How well do first-principles methods describe elpasolite K2NaScF6?

Lattice constant a: calculated: DFT (PBEsol) 8.461 Å | experiment: 8.474 Å (298 K, powder X-ray diffraction); 8.482 Å (cubic, perovskite-related); 8.472 Å (diffraction)
Volume: calculated: r2SCAN0 14.83 Å³/atom; optB88-vdW 15.03 Å³/atom; DFT (PBE) 15.95 Å³/atom; DFT (r2SCAN) 15.01 Å³/atom; hybrid DFT (HSE06) 15.45 Å³/atom; HSE06+D3 14.78 Å³/atom; r2SCAN+rVV10 14.72 Å³/atom; CHGNet 0.3.0 (machine-learned potential) 15.93 Å³/atom; DFT (PBEsol) 15.14 Å³/atom | experiment: 15.20 Å³/atom (diffraction)